Calculated properties

With DFT-PBEsol, we obtain for rutile TiO2 ((101) film at +1% biaxial strain, space group P1, the ideal rutile cell's axes) (remark: not checked against measurements; its symmetry isn't settled) a lattice constant a of 4.620 Å, a lattice constant b of 4.639 Å, a lattice constant c of 2.934 Å, a volume per formula unit of 31.43 Å³ and a largest deviation of a cell angle from 90° of 0.8 degrees.

Calculations on Be-substituted ZnO in the rocksalt structure (Be cation-site fraction 16.7%) (cell and ions relaxed to zero stress, single Zn₄₀Be₈O₄₈ SQS cell) with DFT-r2SCAN (remark: not checked against measurements) yield a lattice constant a of 4.254 Å.

With r2SCAN+rVV10, we obtain for polar orthorhombic (Pca21) ZrO₂ with Si on 6.25% of the cation sites ((001) thin film under -1% biaxial strain, one quasirandom Zr₃₀Si₂O₆₄ supercell) (remark: not checked against measurements) a lattice constant a of 5.253 Å, a lattice constant b of 4.998 Å and a lattice constant c of 5.093 Å.

With DFT-HSE06, we obtain for wurtzite GaN with Sb on 16.7% of the cation sites (stress-free, one quasi-random Ga40Sb8N48 cell) (remark: not checked against measurements) a lattice constant a of 3.263 Å and a lattice constant c of 5.258 Å.

Calculations on anatase TiO2 with 1 Pb for Ti and 2 Ta for Ti in 8 formula units (lowest arrangement found, stress-free, space group P2, the ideal anatase cell's axes a ≤ b) with DFT (LDA) (remark: not checked against measurements; one mode may be slightly unstable) yield a lattice constant a of 3.751 Å, a lattice constant b of 3.751 Å, a lattice constant c of 10.799 Å, a volume per formula unit of 37.93 Å³ and a largest deviation of a cell angle from 90° of 2.0 degrees.

Calculations on intermetallic SrAu₂Ga₂ (space group P4/nmm) with DFT-r2SCAN yield a lattice constant a of 4.503 Å and a lattice constant c of 10.535 Å.

Calculations on layered hexagonal (held flat) GaN with In on 33.3% of the cation sites (stress-free, one quasi-random Ga32In16N48 cell) with r2SCAN+rVV10 (remark: not checked against measurements) yield a lattice constant a of 3.438 Å and a lattice constant c of 4.826 Å.

With DFT-r2SCAN, we obtain for the polar Pca2₁ phase of Hf₀.₅Zr₀.₅O₂ with 12.5 cat.% Y and compensating vacancies on 3.12% of O sites ((001) thin film under -2% biaxial strain, one quasirandom Hf₁₄Zr₁₄Y₄O₆₂ supercell) (remark: not checked against measurements) a lattice constant a of 5.167 Å, a lattice constant b of 4.988 Å and a lattice constant c of 5.208 Å.

With DFT-PBEsol, we obtain for Heusler ScCu₂Ga a lattice constant a of 6.097 Å. In the lab, it shows a = 6.158 Å (diffraction).

With DFT-HSE06, we obtain for w-ZnO with 8.33% Y and 4.17% compensating vacancies on the cation sublattice (cell and ions relaxed to zero stress, single Zn₄₂Y₄O₄₈ SQS cell) (remark: not checked against measurements) a lattice constant a of 3.263 Å and a lattice constant c of 5.265 Å.

With DFT-r2SCAN, we obtain for LaB₆ (lanthanum hexaboride) (space group Pm-3m) a lattice constant a of 4.153 Å. Measurements on it find a = 4.154 Å (cubic hexaboride, 200 K, neutron powder diffraction).

With DFT-PBEsol, we obtain for β-LiPb (remark: the lattice has imaginary phonons at 295 K in one or more functionals) a lattice constant a of 3.5122 Å. As measured, LiPb (Pm-3m) has a = 3.529 Å (CsCl (B2) type, powder, X-ray diffraction).